Simulation summary

Calculations on Au1 Mn1 Sb1 (No. 119) with WC yield a N(E) within ~0.4 eV of EF of 0.228 states/eV per atom and a maximum local spin moment of 4.349 Bohr magnetons. When Au1 Mn1 Sb1 (F-43m) is measured, the ordered moment is 4.2 μB (for Mn).
With PBEsol, we obtain for B6 Ca1 (No. 221) an atomic volume of 10 Å³/atom. Experiment gives it a volume of 10.21 Å³/atom (diffraction).
With PBE, we obtain for Co1 Fe2 Ni1 (No. 119) (remark: doubtful: it includes the strain energy of another functional's geometry) an E_form of 0.0 eV per atom.
With HSE06@PBE, we obtain for 4H-ZnS (No. 186) a calculated energy band gap of 3.4 eV. When ZnS (P63mc) is measured, the band gap is 3.85 eV (4H).
Calculations on ordered Mg0.5Zn0.5O (No. 166) (-2.4% axial strain in the [1-100] direction) with rev-vdW-DF2 yield an E_strained − E_unstrained of 4.468 meV per atom and a uniaxial stress σ (positive in tension) of -6.001 GPa.
With rev-vdW-DF2, we obtain for Sn3 Y1 (No. 225) (at the lattice parameters of YCd3) a softest optical mode frequency at q = 0 (negative if unstable) of 114.5 cm⁻¹.
Calculations on B2 Eu1 Ho1 Ni8 (No. 191) with PBE+U yield an E_form of -0.4 eV per atom.
Calculations on Al4PAs3 (P-43m) with optB88-vdW yield a softest optical mode frequency at q = 0 (negative if unstable) of 104.0 cm⁻¹.
Calculations on InScZnO4 (R3m) with PBEsol yield an E_form of -2.3 eV per atom.
Calculations on TiSnSi2O8 (P3) (P3 order with 100% unlike pairs) with PBE yield a total energy minus that of the P3 configuration in which 25% of pairs are unlike of -17.98 meV per atom.
With SCAN, we obtain for Mo1 Pt1 Se4 (No. 187) a N(E) within ~0.2 eV of EF of 0.514 states/eV per atom.
With PBE, we obtain for wurtzite AlP (No. 186) (at the lattice parameters of GaP) (remark: without LO-TO splitting) an ω_max(Γ) of 427 cm⁻¹.
Calculations on L10 NiFe with PBE yield a magnetization M of 1.6 μ_B/atom. In experiments on Fe0.5Ni0.5 (alloy, Fm-3m), the saturation moment per atom is 1.56 μB (single crystal, 300 K, disordered, volume magnetization).
With r2SCAN, we obtain for C7 Si6 Sn1 (No. 160) (+2% biaxial strain in (11-20), no Poisson relaxation) a calculated direct band gap of 2.423 eV.
Calculations on an atomically thin sheet of S4 Sn1 Ti1 (in-plane εxx = εyy = +1.5%) with revPBE yield a calculated energy band gap of 0.2 eV.
With PBEsol, we obtain for O2 Ti1 (No. 152) a calculated direct band gap of 3.363 eV. In experiments on O2 Ti1 (anatase, I41/amd), the smallest direct gap is 3.5 eV.
Calculations on perovskite KZnF3 (+1% axial strain in the [001] direction) with PBE+D3 (remark: doubtful) yield a hole effective mass (harmonic mean over directions) of 1.124 m_e.
With PBE, we obtain for TaSiC2 (P3m1) (+4.5% biaxial strain in the (0001) plane) a N(E) within ~0.2 eV of EF of 0.488 states/eV per atom, a mean magnitude of the group velocity on the Fermi surface of 3.408 10⁵ m/s, an E_strained − E_unstrained of 55.68 meV per atom and an average in-plane stress (tensile positive) of 15.05 GPa.
Calculations on In2 N5 Sc2 Y1 (No. 71) ((100) biaxial strain, ε = -2%) with PBEsol yield a hole effective mass (harmonic mean over directions) of 0.594 m_e, an E_strained − E_unstrained of 13.24 meV per atom and an average in-plane stress (tensile positive) of -8.544 GPa.
With LDA, we obtain for Mn1 S1 (No. 166) ((0001) biaxial strain, ε = +2.4%) an effective mass of electrons of 0.82 m_e.
Calculations on wurtzite AlAs (at the lattice parameters of GaAs) with PBE yield a B0 of 65 GPa. When unstrained AlAs (zincblende, F-43m) is measured, the bulk modulus is 77 GPa.
With GLLB-SC, we obtain for InGa2AlP4 (P-4m2) (+3% uniaxial strain along [001]) a calculated energy band gap of 2.2 eV.
Calculations on w-BN (uniaxially strained by +3% along [11-20], zero transverse strain) with HSE06@PBE yield a calculated energy band gap of 6.6 eV. When unstrained BN (hexagonal, P63/mmc) is measured, the band gap is 6.4 eV (approximate).
Calculations on β-quartz SiO2 ((10-10) biaxial strain, ε = -1.5%) with HSE06@PBE yield a calculated energy band gap of 7.5 eV. When unstrained SiO2 (amorphous, fused silica) is measured, the band gap is 9.0 eV (298 K).
Calculations on Ba3 In2 O6 (No. 139) with HSEsol yield a calculated energy band gap of 2.1 eV. When Ba3 In2 O6 (I4/mmm) is measured, the band gap is 2.8 eV (tetragonal, powder).
With LDA, we obtain for AlB2-type HfB2 (No. 191) (+0.8% axial strain in the [0001] direction) a N(E) within ~0.2 eV of EF of 0.098 states/eV per atom, an E_strained − E_unstrained of 0.644 meV per atom and a uniaxial stress σ (positive in tension) of 3.446 GPa.
With PBE, we obtain for VZr (Pm-3m) (+2.4% uniaxial strain along [001]) a magnetization M of 0.0 μ_B/atom.
Calculations on O6 Pb1 Sb2 (No. 162) with GLLB-SC yield an effective mass of electrons of 0.46 m_e.
Calculations on HfSnTe4 (P3m1) with rev-vdW-DF2 yield an E_form of -0.4 eV per atom.
With PBE, we obtain for Rb3CsCl3I (Pm-3m) (+2% uniaxial strain along [110], other dimensions held) an effective mass of electrons of 0.42 m_e.
Calculations on Nb1 O4 W1 (No. 65) (+1.6% axial strain in the [010] direction) with r2SCAN yield a N(E) within ~0.2 eV of EF of 0.458 states/eV per atom.
With PBE, we obtain for Hg1 Mg2 Se3 (No. 164) a ρ_calc of 6.046 g/cm³, a mean distance to the closest neighbouring atom of 2.790 Å, a unit cell dimension a of 3.976 Å, a lattice parameter c of 9.751 Å and a mean distance d_avg of the 6 nearest atoms from the Hg site of 2.893 Å.